How well do first-principles methods describe CePt5 (P6/mmm)?

Lattice constant c: calculated: PBEsol 4.372 Å | measured: 4.379 Å (diffraction); 4.38 Å (quoted from Pearson's handbooks); 4.385 Å (D2d)
Lattice constant a: calculated: PBEsol 5.323 Å | measured: 5.37 Å (quoted from Pearson's handbooks); 5.365 Å (diffraction); 5.378 Å (polycrystal, X-ray diffraction)
Band gap: calculated: PBEsol 0.00 eV; r²SCAN 0.00 eV; WC 0.00 eV; PBEsol+SOC 0.00 eV; r2SCAN-L 0.00 eV | measured: 0 eV (a metal, no gap)
Volume: calculated: WC 18.09 Å³/atom; MACE-MPA-0 (machine-learned potential) 18.74 Å³/atom; r²SCAN 18.44 Å³/atom; r2SCAN-L 18.78 Å³/atom; PBEsol 17.88 Å³/atom | measured: 18.19 Å³/atom (diffraction)